In experiments on BiNbO4 (Pnna), a = 5.683, b = 11.717, c = 4.985 Å (diffraction, on the paper's own axes). BiNbO4 in Pnna was studied in DFT-PBE, where its unit-cell parameter a equals 5.806 angstrom, its b lattice parameter equals 11.81 angstrom and its unit-cell edge length c equals 5.075 angstrom.

Within DFT-r2SCAN, orthorhombic NbTaTi2Si4 in Pmmm, No. 47 is found to have a unit-cell parameter a of 3.566 angstrom, a b lattice parameter of 4.514 angstrom and a unit-cell edge length c of 7.500 angstrom.

Bi2Sb2Se3Te3 in Pm was studied in PBE+D3(BJ), where its unit-cell parameter a equals 7.280 angstrom, its b lattice parameter equals 4.204 angstrom, its unit-cell edge length c equals 10.08 angstrom, its density equals 7.106 g/cm³, its avg. NN distance r_NN equals 2.905 angstrom and its conventional unit cell angle β equals 103.9 degrees.

Within DFT-r2SCAN, Zn substituting for In (site 1 of 5) in In5PAs4 in Cm (6.67% Zn) is found to have a unit-cell parameter a of 14.16 angstrom, a b lattice parameter of 4.268 angstrom, a unit-cell edge length c of 10.43 angstrom, a mean distance between the dopant and its 4 nearest neighbours of 2.450 angstrom and a volume change per atom of -1.899 %.

Within DFT-PBE, Al substituting for Si in GeSi2O6 in C2 (1 in 8) is found to have a unit-cell parameter a of 8.861 angstrom, a b lattice parameter of 5.062 angstrom, a unit-cell edge length c of 5.595 angstrom, a mean distance between the dopant and its 4 nearest neighbours of 1.749 angstrom and a volume change per atom of 2.121 %.

Measurements on FePd (P4/mmm) find a = 2.73, c = 3.73 Å (L1_0, small primitive tetragonal cell). L10 iron palladium was studied in DFT-PBEsol, where its unit-cell parameter a equals 2.663 angstrom, its unit-cell edge length c equals 3.710 angstrom, its density equals 10.24 g/cm³, its avg. NN distance r_NN equals 2.643 angstrom and its shortest interatomic contact equals 2.643 angstrom.

Within DFT-PBEsol, Hg2Zn3S2Te3 in Cm is found to have a unit-cell parameter a of 7.316 angstrom, a b lattice parameter of 4.224 angstrom and a unit-cell edge length c of 17.61 angstrom.

Within DFT-r2SCAN, a vanadium atom occupying a Ta lattice site (6-fold site) in hexagonal Ta2NbN3 in P-62c, No. 190 (25% V) is found to have a unit-cell parameter a of 5.173 angstrom, a unit-cell edge length c of 5.750 angstrom, a mean distance between the dopant and its 6 nearest neighbours of 2.127 angstrom and a volume change per atom of -2.892 %.

In the lab, BaZrO3 (Pm-3m) shows a = 4.19 Å and a density of 6.26 g/cm³ (cubic, theoretical (X-ray) density). Within DFT-PBE, cubic BZO in Pm-3m, No. 221 is found to have a unit-cell parameter a of 4.228 angstrom, a density of 6.075 g/cm³, an avg. NN distance r_NN of 2.289 angstrom and an average distance between Zr and its 6 nearest neighbours of 2.114 angstrom.

trigonal In2GaAl3N6 in P31m, No. 157 was studied in DFT-PBE, where its unit-cell parameter a equals 5.690 angstrom, its unit-cell edge length c equals 5.359 angstrom, its density equals 5.132 g/cm³, its avg. NN distance r_NN equals 1.952 angstrom and its average distance between N and its 4 nearest neighbours equals 2.015 angstrom.

Measurements on TiGe2 (Fddd) find a = 8.618, b = 5.037, c = 8.796 Å (powder XRD, on the paper's own axes). Within DFT-r2SCAN, C54 titanium digermanide is found to have a unit-cell parameter a of 5.044 angstrom, a b lattice parameter of 8.623 angstrom and a unit-cell edge length c of 8.736 angstrom.

Zn substituting for Mg in PtMg2 in Fm-3m (1 in 16) was studied in DFT-PBE, where its unit-cell parameter a equals 6.257 angstrom, its mean distance between the dopant and its 4 nearest neighbours equals 2.667 angstrom and its volume change per atom equals -1.007 %.

Within DFT-PBEsol, a sheet of W2MoS4Se2 is found to have a unit-cell parameter a of 3.186 angstrom, a b lattice parameter of 16.54 angstrom and a distance between the outermost atomic planes of 3.299 angstrom.

TaNbC2 in P3m1 was studied in DFT-PBE, where its unit-cell parameter a equals 3.108 angstrom and its unit-cell edge length c equals 5.353 angstrom.

Within DFT-PBEsol, trigonal TiMoN2 in P-3m1, No. 164 is found to have a unit-cell parameter a of 2.831 angstrom and a unit-cell edge length c of 5.525 angstrom.

rhombohedral YAlN2 in R-3m, No. 166 was studied in DFT-r2SCAN, where its unit-cell parameter a equals 3.201 angstrom and its unit-cell edge length c equals 15.42 angstrom.